When HfN (P6_3/mmc) is calculated with DFT (LDA), the density of states within about 0.2 eV of the Fermi energy is 0.248 states/eV per atom.
When RbAlO2 (Fd-3m) (+0.8% biaxial strain in the (111) plane) is calculated with DFT-PBEsol, the lattice constant a is 8.108 Å, the volumetric mass density is 3.600 g/cm³, the nearest-neighbor distance averaged over all atoms is 2.149 Å, the distance from aluminum to the closest atom in its first coordination shell is 1.748 Å, the distance from Al to its farthest first-shell neighbor is 1.758 Å and the strain perpendicular to the (111) plane is -0.380 %. Measurements on unstrained RbAlO2 (Fd-3m) find a = 7.91 Å (diffraction).